crystal	symmetry	case	expt.	functional	remark	result
TaNbVN3	P-6	-	-	PET-OMat-S (machine-learned potential)	-	elastic tensor component C44 143.8 GPa
La3CoTiO8	Cmcm	-	-	DFT (r2SCAN)	-	magnetic moment 0.31 μ_B/atom
Zn2SbI	P-6m2	on the lattice of Zn2AsI	-	DFT-PBEsol	-	average nearest-neighbour interatomic distance 2.731 Å; mean distance between the antimony site and the 6 closest atoms 2.666 Å
stannite copper zinc tin selenide	-	-	density = 5.675 g/cm³ (stannite, 300 K, X-ray), a = 5.688, c = 11.341 Å (stannite, 300 K)	DFT-PBEsol	-	ρ_calc 5.730 g/cm3; average nearest-neighbour interatomic distance 2.420 Å; unit cell dimension a 5.666 Å; unit-cell parameter c 11.32 Å; mean distance between the zinc site and the 4 closest atoms 2.461 Å
rutile tin(IV) oxide	-	+2.4% shear strain between [001] and [100]	unstrained SnO2 (rutile, P42/mnm): band gap = 3.8 eV (powder, UV-vis-NIR diffuse reflectance)	GW (G₀W₀@PBE)	-	calculated electronic band gap 2.27 eV
CaF2-type cobalt disilicide	-	-1% biaxial strain in the (001) plane	-	vdW-DF	without LO-TO splitting	highest optical phonon frequency at Γ 314 1/cm
ScVSi2S2	P4mm	-	-	DFT-PBE	-	unit cell dimension a 3.451 Å; unit-cell parameter c 7.776 Å; ρ_calc 3.875 g/cm3; average nearest-neighbour interatomic distance 2.530 Å
Mg2TiSn3O10	Cm	+0.75% biaxial strain in the (001) plane	-	DFT (LDA)	-	maximum first-shell bond length around oxygen 2.229 Å; ε_⊥ (normal to the (001) plane) -0.512 %
ordered Sn0.2Ge0.1Si0.7	R3m	-3% biaxial strain in the (0001) plane	-	DFT (r2SCAN)	-	volume 22.0 Å³ per atom
SnPb3O4	I4mm	-2.4% biaxial strain in the (001) plane	-	GW (G₀W₀@PBE)	-	calculated electronic band gap 1.14 eV
YLuO3	P3m1	+3% biaxial strain in the (0001) plane, other dimensions held	-	DFT-PBEsol	-	calculated minimum direct energy gap 3.620 eV
Ba2SrTi3O9	Cmmm	at 20 GPa	-	PET-MAD-S 1.6 (machine-learned potential)	-	volume 11.3 Å³ per atom